Computed values

At the PBEsol level, Ta2Pb [I4/mmm] shows a bulk modulus K of 159 GPa. According to PET-OMAD-S (machine-learned potential), ordered Hf₀.₅Zr₁.₅In [P3̄m1] has a bulk modulus K of 102 GPa. According to optB88-vdW, Li₂HfCl₆ (lithium hexachlorohafnate) [R3̄] has a bulk modulus K of 21 GPa. According to PBEsol, Fe₂GeZn₂ [P3̄m1] has a bulk modulus K of 117 GPa. According to PBEsol, Ga₂HfIr₂TiZn₂ [P4̄m2] has a bulk modulus K of 178 GPa. According to HSE06, AgC₂Pd [P6₃/mmc] has a bulk modulus K of 161 GPa. According to r²SCAN, beta-cristobalite silicon(IV) oxide [I4̄2d] has a bulk modulus K of 23 GPa. Measurements on SiO2 (amorphous) find a bulk modulus of 36 GPa. At the MACE-MPA-0 (machine-learned potential) level, Cd₄HgS₂Te₃ [R3m] shows a bulk modulus K of 38 GPa. At the MACE-MPA-0 (machine-learned potential) level, Ca₄Se₃Sr₂Te₃ [C2/m] shows a bulk modulus K of 38 GPa. At the PBEsol level, Bi₂Li₃Sc [P3̄m1] shows a bulk modulus K of 43 GPa. At the PBEsol level, Ta5Mo [C2/m] shows a bulk modulus K of 217 GPa. At the PET-OMAD-S (machine-learned potential) level, IrTi₅ [Cmmm] shows a bulk modulus K of 126 GPa. At the PBEsol level, AsBiSb₂Sc₄ [P2/m] shows a bulk modulus K of 75 GPa. At the PET-OMAD-S (machine-learned potential) level, Ca5S4Se [I4/mmm] shows a bulk modulus K of 59 GPa. At the PET-OMAD-S (machine-learned potential) level, Cd₂MgS₂Se₂Zn [Pm] shows a bulk modulus K of 56 GPa. At the SevenNet-0 (machine-learned potential) level, BCu₂NiSc [P4/mmm] shows a bulk modulus K of 166 GPa. At the PBEsol level, As₂Pd₂Y [P3̄m1] shows a bulk modulus K of 112 GPa. At the PBEsol level, CuTi₂ [P2₁/m] shows a bulk modulus K of 132 GPa. According to PET-MAD-S 1.6 (machine-learned potential), InGa5AlSb7 [R3m] has a bulk modulus K of 47 GPa. According to PET-MAD-S 1.6 (machine-learned potential), CuInTe₂ (copper indium ditelluride) [Pmn2₁] has a bulk modulus K of 45 GPa. Experiment gives CuInTe2 (I-42d) a bulk modulus of 36 GPa. At the PET-OMAD-S (machine-learned potential) level, In₃PdPt₂ [P3̄m1] shows a bulk modulus K of 135 GPa. At the PBEsol level, InGa5As6 [P31m] shows a bulk modulus K of 67 GPa. According to PET-OMat-S (machine-learned potential), MgCuSe2 [Cm] has a bulk modulus K of 53 GPa. According to SevenNet-0 (machine-learned potential), Al₂OS₅Si₂ [Cm] has a bulk modulus K of 60 GPa.